| crystal | symmetry | system | method | remark | calculated E_g [eV] | experimental value |
|---|---|---|---|---|---|---|
| BiMg2 | P6/mmm, #191 | - | DFT-PBE | - | 0.00 | - |
| Zn2CaP2 | P-3m1, #164 | +3% biaxial strain parallel to (10-10) | GW (G0W0 from LDA) | - | 1.29 | - |
| Nb3WS8 | P-6m2, #187 | -1% biaxial strain parallel to (0001) | LDA (VWN) | - | 0.00 | - |
| galena (PbS) | Fm-3m | +3% uniaxial strain along [110] | AM05 | doubtful: so small a gap may close between the k-points | 0.08 | unstrained PbS (Fm-3m): band gap = 0.4 eV (298 K) |
| HfGeO4 | C2/m, #12 | - | HSEsol | - | 5.22 | - |
| sudburyite (PdSb) | P6_3/mmc, #194 | input structure in space group P63/mmc | WC | - | 0.00 | band gap = 0 eV (B8_1, a metal, no gap) |
| Al2ScYN4 | Cm, #8 | - | DFT (LDA) | - | 0.79 | - |
| half-Heusler BiPdY | F-43m, #216 | +3% strain applied along the [110] axis | DFT (r2SCAN) | - | 0.00 | unstrained BiPdY (F-43m): band gap = 0.1 eV (4.6 K, scanning tunnelling spectroscopy) |
| rhombohedral AgBiSe2 | R-3m | - | WC | doubtful: the gap is so narrow that the bands may be crossed or inverted | 0.03 | AgBiSe2 (P-3m1): band gap = 0.6 eV (at an unstated temperature) |
| Ir3TaO8 | Cmmm, #65 | - | hybrid DFT (HSE06) | - | 0.00 | - |
| Ru4Ge3C | R3 | +1.5% uniaxial strain along [0001], other dimensions held | HSE06@PBE | doubtful: the step to a band edge, which was taken from another method's bands, may not hold here | 0.42 | - |
| Cu2Zn | I4/mmm, #139 | - | DFT (r2SCAN) | - | 0.00 | - |